DFT results

* Ga4Te3SSe2 (Cm): GGA-PBEsol (remark: doubtful) mean electronic relative permittivity 7.282, long-wavelength refractive index (mean over directions) 2.699
* trigonal WAlInO6 (P-31c), (0001) biaxial strain, ε = +2%: GGA-PBEsol (remark: without LO-TO splitting) top optical phonon 788 cm⁻¹
* magnesium oxide (MgO): r²SCAN computed band gap 5.7 eV [experimental value: band gap = 7.7 eV (rock salt)]
* monoclinic IrCa3C4 (C2/m): MACE-MPA-0 (machine-learned potential) (remark: without LO-TO splitting) top optical phonon 1628 cm⁻¹
* trigonal Ag2RbFrTe2 (P-3m1), at a pressure of 3 GPa: PET-MAD-S 1.6+D3(BJ) (machine-learned potential) (remark: without LO-TO splitting) top optical phonon 153 cm⁻¹
* TiWInC (P-6m2): GGA-PBEsol (remark: without LO-TO splitting) top optical phonon 696 cm⁻¹
* orthorhombic indium niobate (InNbO4) (Cmcm): PET-OMAD-S (machine-learned potential) volume 15 Å³ per atom [experimental value: InNbO4 (P2/c): volume = 11.96 Å³/atom (diffraction)]
* tetragonal Zn2TaSi (P4/mmm): r²SCAN density 9.756 g/cm³, mean distance to the nearest neighbour 2.663 Å, lattice constant a 3.765 Å, lattice constant c 4.079 Å, mean distance from the Ta site to its 12 nearest neighbours 2.738 Å
* hexagonal Al3NiNb2 (P63/mmc): PET-OMat-S (machine-learned potential) volume 15 Å³ per atom
* Ta2TiCo9 (P-3m1), +1.5% biaxial strain in the (0001) plane: GGA-PBEsol (remark: without LO-TO splitting) top optical phonon 289 cm⁻¹
* tetragonal PbZnP2 (I-42d): HSE hole mass (harmonic mean over directions) 0.104 m_e
* tetragonal GaCuI4 (I-4): r²SCAN (remark: without LO-TO splitting) top optical phonon 211 cm⁻¹
* triclinic Ge3Se4O2 (P1): DFT-LDA computed smallest direct gap 1.319 eV
* InVO4 (Cmcm), +1.6% uniaxial strain along [100], other dimensions held: r2SCAN+SOC computed smallest direct gap 3.557 eV
* triclinic Ga4PbCa3O10 (P1): MACE-MPA-0+D3(BJ) (machine-learned potential) shear modulus (Hill average) 54.53 GPa, Young's modulus (Hill average) 142.9 GPa, highest zone-centre vibration of the computed cell 685.4 cm⁻¹, energy of mixing from Ca2Ga2O5 and Pb2Ga2O5 in the Ima2 structure 2.088 meV/atom, Poisson's ratio (Hill average) 0.311, longitudinal speed of sound in a polycrystal 5.971 km/s
* In2BiO2 (Fmmm): GGA-PBEsol volume 19 Å³ per atom
* Na2YScSeS3 (Pm): HSE mean electron mass 0.60 electron masses
* monoclinic GaAl3N4 (Cm): r²SCAN volume 11 Å³ per atom
* HfRuCoGa (F-43m): HSEsol lowest optical phonon at the zone centre (negative if imaginary) 191.5 cm⁻¹
* rhombohedral AuLiH2 (R-3m): mBEEF mean electron mass 0.11 electron masses
* Si4GeSn3 (P2), +2.4% uniaxial strain along [001]: r2SCAN+SOC density of states within about 0.2 eV of the Fermi level 0.017 states/eV per atom, energy relative to the unstrained cell 3.870 meV/atom, uniaxial stress, positive in tension 2.087 GPa
* LuYO3 (P2/m): GGA-PBEsol bulk modulus 157 GPa
* trigonal Bi2Mg2Ca (P-3m1), at a pressure of 0.5 GPa: DSH computed band gap 1.1 eV
* triclinic In4Pt5Pd3 (P-1): HSE computed band gap 0.0 eV
* tetragonal PdPt2Ir (P4/mmm): GGA-PBEsol (remark: without LO-TO splitting) top optical phonon 204 cm⁻¹
* tellurobismuthite (bismuth telluride), +1.5% [11-20] uniaxial strain: rev-vdW-DF2 volume 36 Å³ per atom [experimental value: unstrained Bi2Te3 (R-3m): volume = 33.87 Å³/atom (diffraction)]
* tetragonal AlCu2Ni2 (I4/mmm): r2SCAN+rVV10 volume 11 Å³ per atom
* tetragonal CoRu2Mo (P4/mmm): GGA-PBEsol elastic Debye temperature 541.1 K
* tetragonal AlInP2 (I-42d), (001) biaxial strain, ε = -3%: HSE (remark: without LO-TO splitting) top optical phonon 464 cm⁻¹
* half-Heusler RuTaSb: GGA-PBEsol volume 19 Å³ per atom
* trigonal Sn2SiC (P3m1): r²SCAN density of states within about 0.4 eV of the Fermi level 0.153 states/eV per atom, highest zone-centre vibration of the computed cell 543.1 cm⁻¹
* tetragonal AuY2LiO2Te2 (P-4m2), +2.4% [100] uniaxial strain: evGW0@r2SCAN computed band gap 1.5 eV